First-principles data

[r2SCAN+U+rVV10] Cs2CrSnCl6 (space group I4/mmm): calculated minimum direct energy gap = 0.60 eV, calculated E_gap with SO coupling = 0.23 eV
[GW (G0W0 from r2SCAN)] copper diphosphide (space group P21/c, monoclinic): calculated minimum direct energy gap = 1.46 eV, calculated E_gap with SO coupling = 1.44 eV, calculated minimum direct band gap with spin-orbit coupling = 1.46 eV; vs observed: band gap 1.55 eV (optical absorption edge at room temperature)